Within r2SCAN, Ag₃Cu₃Sn₂ in Pm is found to have a density of electronic states g(E) within roughly 0.2 eV on either side of the Fermi level of 0.243 states/eV per atom.

Within PBEsol, IrCu3 in I4/mmm is found to have a density of electronic states g(E) within roughly 0.2 eV on either side of the Fermi level of 0.807 states/eV per atom, a mean Fermi velocity ⟨v_F⟩ of 2.354 10⁵ m/s, a direction-averaged ω_p of 3.417 eV, a basal-plane Drude plasma energy ħω_p of 3.790 eV, a Drude plasma frequency for light polarized along c of 2.512 eV and a directionally averaged resistivity–mean free path product of 12.52 10⁻¹⁶ Ω m².

Within PBE, hexagonal close-packed Ni is found to have a density of electronic states g(E) within roughly 0.2 eV on either side of the Fermi level of 1.962 states/eV per atom, a spin polarization near the Fermi level of -83.39 % and a maximum local spin moment of 0.696 μB. When Ni (Fm-3m) is measured, the ordered moment is 0.6 μB (for Ni, reduced to saturation at 0 K).

Within r2SCAN, B11 TiAg in P4/nmm is found to have a density of electronic states g(E) within roughly 0.2 eV on either side of the Fermi level of 0.407 states/eV per atom.

Ti₃MoN₂ in Imm2 (uniaxial strain ∥ [010]: +0.75%) was studied in LDA, where its density of electronic states g(E) within roughly 0.2 eV on either side of the Fermi level equals 0.690 states/eV per atom, its E_strained − E_unstrained equals 0.715 meV/atom and its uniaxial stress (+ tensile, − compressive) equals 2.331 GPa.

Ba2HfVS6 in P-3m1 was studied in PBEsol (remark: doubtful), where its density of electronic states g(E) within roughly 0.2 eV on either side of the Fermi level equals 0.332 states/eV per atom, its spin polarization near the Fermi level equals 48.14 % and its maximum local spin moment equals 0.367 μB.

HfNbO₄ in P4/mmm was studied in PBE, where its density of electronic states g(E) within roughly 0.2 eV on either side of the Fermi level equals 0.781 states/eV per atom.

Cu2MnSnTe4 in I-42m was studied in r2SCAN, where its density of electronic states g(E) within roughly 0.2 eV on either side of the Fermi level equals 0.091 states/eV per atom, its spin polarization near the Fermi level equals -1.34 % and its maximum local spin moment equals 4.218 μB.

Within AM05, LaTi₂SbO₆ in Cm (under 16 GPa) is found to have a density of electronic states g(E) within roughly 0.2 eV on either side of the Fermi level of 0.172 states/eV per atom.

Within r2SCAN, a sheet of TbLaTe6 (-0.8% biaxial strain in its plane) is found to have a density of electronic states g(E) within roughly 0.2 eV on either side of the Fermi level of 0.217 states/eV per atom, a spin polarization near the Fermi level of -13.48 % and a maximum local spin moment of 5.970 μB.

cubic SrVO3 in Pm-3m (-1.2% biaxial strain in the (110) plane) was studied in PBEsol, where its density of electronic states g(E) within roughly 0.2 eV on either side of the Fermi level equals 0.304 states/eV per atom, its maximum local spin moment equals 0.000 μB, its E_strained − E_unstrained equals 4.366 meV/atom and its avg. in-plane stress (+ = tension) equals -5.071 GPa.

AlB2-type WB₂ was studied in r2SCAN, where its density of electronic states g(E) within roughly 0.2 eV on either side of the Fermi level equals 0.441 states/eV per atom, its mean Fermi velocity ⟨v_F⟩ equals 7.599 10⁵ m/s, its arithmetic mean of the Voigt and Reuss shear moduli equals 158.1 GPa, its Young's modulus (Voigt–Reuss–Hill average) equals 410.1 GPa, its elastic stiffness c11 equals 640.8 GPa and its elastic stiffness c12 equals 147.9 GPa.

TiVC₂ in R3̄m was studied in PBEsol, where its density of electronic states g(E) within roughly 0.2 eV on either side of the Fermi level equals 0.424 states/eV per atom and its mean Fermi velocity ⟨v_F⟩ equals 4.024 10⁵ m/s.

Within r2SCAN, MoCTe in Cmc2₁ is found to have a density of electronic states g(E) within roughly 0.2 eV on either side of the Fermi level of 0.491 states/eV per atom.

orthorhombic Ag₃Sn ((001) biaxial strain, ε = +1.5%) was studied in PBEsol+D3(BJ), where its density of electronic states g(E) within roughly 0.2 eV on either side of the Fermi level equals 0.273 states/eV per atom.

TlSbPBr in R3m was studied in PBEsol, where its density of electronic states g(E) within roughly 0.2 eV on either side of the Fermi level equals 0.131 states/eV per atom.

Within PBEsol, ScTaB2 in Pmn21 (+0.75% biaxial strain in the (010) plane) is found to have a density of electronic states g(E) within roughly 0.2 eV on either side of the Fermi level of 0.518 states/eV per atom, an E_strained − E_unstrained of 1.880 meV/atom and an avg. in-plane stress (+ = tension) of 3.458 GPa.

ZrTiSi₄ in Amm2 (under 12 GPa) was studied in r2SCAN, where its density of electronic states g(E) within roughly 0.2 eV on either side of the Fermi level equals 0.195 states/eV per atom.

Within PBEsol, Ti₂WSi₂Ge₄ in C2 (uniaxial strain ∥ [010]: +0.8%) is found to have a density of electronic states g(E) within roughly 0.2 eV on either side of the Fermi level of 0.304 states/eV per atom, an E_strained − E_unstrained of 0.802 meV/atom and a uniaxial stress (+ tensile, − compressive) of 2.291 GPa.

Within PBEsol, MgZn₃S₄ in Pm3̄m (under 5 GPa) (remark: doubtful) is found to have a density of electronic states g(E) within roughly 0.2 eV on either side of the Fermi level of 0.088 states/eV per atom.

MoCu in P4/nmm was studied in SCAN, where its density of electronic states g(E) within roughly 0.2 eV on either side of the Fermi level equals 0.514 states/eV per atom and its mean Fermi velocity ⟨v_F⟩ equals 4.409 10⁵ m/s.

Within r2SCAN, CuSbS₂ in R3m (under 2 GPa) is found to have a density of electronic states g(E) within roughly 0.2 eV on either side of the Fermi level of 0.553 states/eV per atom and a mean Fermi velocity ⟨v_F⟩ of 4.854 10⁵ m/s.

Within PBEsol+SOC, fcc Sn is found to have a density of electronic states g(E) within roughly 0.2 eV on either side of the Fermi level of 0.534 states/eV per atom.

Within PBEsol, Zn₃Bi₂ in Pn3̄m (under 1.5 GPa) (remark: doubtful) is found to have a density of electronic states g(E) within roughly 0.2 eV on either side of the Fermi level of 0.264 states/eV per atom.